DFT results

Within DFT (r2SCAN), Hf3ZrN4 (space group Pm-3m) is found to have a mass per unit volume of 12.11 g/cc, an E_hull (compound itself excluded from the hull) of 51 meV per atom, an E_coh of 7.38 eV per atom and a N(EF) of 0.31 per eV per atom.

Within DFT (r2SCAN), BaZn2O3 (space group Cmc2_1) is found to have a cell volume per atom of 15 Å³ per atom.

Within DFT (r2SCAN), Na4Sn3S8 (space group C2/c) is found to have an incompressibility of 31 GPa.

Within hybrid DFT (HSE06), Na2ZnSe2 (space group Ibam) is found to have a calculated VBM–CBM gap of 2.9 eV. When it is measured, the band gap is 2.9 eV (powder, diffuse reflectance).